First-principles data

Within r²SCAN, Hg2La (space group No. 191) is found to have a volume of 26.5 Å^3/atom. When Hg2La (P6/mmm) is measured, the volume is 25.83 Å³/atom (diffraction). the CuGeSi2Sr2(111) surface (space group No. 69) was studied in r²SCAN, where its surface formation energy equals 0.90 J/m^2. Within strained cells' levels (r²SCAN, without spin-orbit coupling), BeCuGaSe3 (space group No. 8) is found to have a conduction-band deformation potential of 6.0 eV. the InS3Sc(001) surface (space group No. 141) was studied in r²SCAN, where its ionization potential (IP) equals 6.08 eV. Within r²SCAN, CaN4Ta2 (space group No. 40) is found to have a ρ_calc of 9.05 g cm⁻³, an E_hull (compound itself excluded from the hull) of -35 meV atom⁻¹ and a cohesive energy per atom of 6.70 eV atom⁻¹. Within HSE06, famatinite-type Ga3InN4 is found to have a calculated minimum vertical gap between the valence and conduction bands of 2.17 eV and a ρ_calc of 6.42 g cm⁻³. In the lab, In0.25Ga0.75N (alloy, wurtzite, P63mc) shows a band gap of 2.71 eV (film, spectroscopic ellipsometry). Within r²SCAN, In5IrSr (space group No. 123) is found to have a volume of 24.4 Å^3/atom. Within r²SCAN, AsCdP (space group No. 33) is found to have an electronic dielectric permittivity ε_el (r2SCAN meta-GGA) of 9.66. Within r²SCAN, LuP3Zn3 (space group No. 194) is found to have a net spin moment of 0.00 Bohr magnetons per atom. Se4SnTa2 (space group No. 44) was studied in r²SCAN+rVV10, where its spin polarization of the current (negative for minority spin) equals 0.00 %, its rms group velocity of electrons at the Fermi energy equals 3.25 10⁵ m/s, its lowest Drude plasma frequency in any crystal direction equals 1.11 eV, its resistivity–MFP product equals 40.2 10⁻¹⁶ Ω m², its minimum ρλ over the transport axes equals 22.3 10⁻¹⁶ Ω m² and its ρλ along the worst axis equals 111.2 10⁻¹⁶ Ω m². Within r²SCAN+rVV10, Ca2O8Sn3 (space group No. 12) (no spin) is found to have a bulk modulus K of 125 GPa. Within r²SCAN, the (110) surface of Zr5Au3 (space group P4/mmm) is found to have a surface formation energy of 1.60 J/m^2. Within r²SCAN, AuIn (space group No. 221) is found to have a ρ_calc of 12.51 g cm⁻³, an E_hull (compound itself excluded from the hull) of 179 meV atom⁻¹, a cohesive energy per atom of 3.01 eV atom⁻¹ and a density of states at the Fermi energy of 0.39 per eV per atom. LaTe3Y (space group No. 63) was studied in r²SCAN, where its bulk modulus K equals 50 GPa. Within GGA-PBEsol, the Pd2W(013) surface (space group No. 71) is found to have a work function of 5.06 eV. Within r²SCAN, the AsBePSi(110) surface (space group No. 9) is found to have a surface formation energy of 1.16 J/m^2. Within r²SCANh, O2RbSc (space group No. 194) is found to have a calculated energy gap of 4.88 eV. Within r²SCAN, Y6PtS5 (space group C2/m) is found to have a Drude plasma frequency calculated with r2SCAN of 1.96 eV, a r2SCAN resistivity of a square wire of width 8 nm at 300 K of 103.8 μΩ-cm, a phonon-limited electrical resistivity at 77 K from the Ziman formula of 9.31 μΩ-cm, a Drude momentum relaxation time at T = 300 K calculated with r²SCAN of 20.9 fs, a temperature coefficient of the phonon-limited resistivity at 300 K in r2SCAN of 0.366 % per K and a resistivity anisotropy ρ_max/ρ_min (r2SCAN) of 1.36. Within Boltzmann equation in r²SCAN+U, CdNi2O4 (space group No. 141) is found to have a relative contribution of phonon coherences to the lattice thermal conductivity at 300 K (BTE, r2SCAN+U) of 5.19 % and a mean fractional phonon linewidth ⟨Γ/ω⟩ at T = 300 K from r²SCAN+U of 1.7 %. alpha-ditantalum carbide was studied in r²SCAN, where its volume equals 13.8 Å^3/atom. Experiment gives it a volume of 13.77 Å³/atom (293 K, diffraction). Within r²SCAN, LuO3Rh perovskite is found to have a volume of 11.1 Å^3/atom. Within HSE06, O9Sr4Ta2 (space group No. 165) is found to have a calculated minimum vertical gap between the valence and conduction bands of 5.82 eV. the Mo5W4(110) surface (space group No. 139) was studied in r²SCAN, where its work function equals 4.66 eV. Within r²SCAN, the BNiRh(102) surface (space group No. 62) (no spin) is found to have a surface formation energy of 2.45 J/m^2.